DFT results

PbPO3F (Cc); DFT (r2SCAN); average volume per atom: 14.3 Å³ per atom
WTaTe4 (Pm), wavelength: 633, thickness: 10; DFT (r2SCAN); chroma C*: 3; solar-weighted absorptance of a planar surface: 62 %; visible light transmittance of a film 10 nm thick: 35 %; bandwidth of hyperbolic dispersion: 0.13 eV; polarization-dependent reflectance difference (633 nm): 8 points
K3VO4 (I-42m); r2SCAN+rVV10; average volume per atom: 18.1 Å³ per atom; vs measured: volume 17.82 Å³/atom (diffraction)
Ni2SrP2 (I4/mmm); DFT (r2SCAN); current spin polarisation (positive for majority spin): 0.0 %; lowest intraband plasma frequency over all polarization directions: 3.04 eV; maximum plasma frequency over all directions: 5.59 eV; product of bulk resistivity and electron mean free path: 10.8 10⁻¹⁶ Ω m²; ρλ along the best axis: 8.3 10⁻¹⁶ Ω m²; (ρλ)_max (worst axis): 26.7 10⁻¹⁶ Ω m²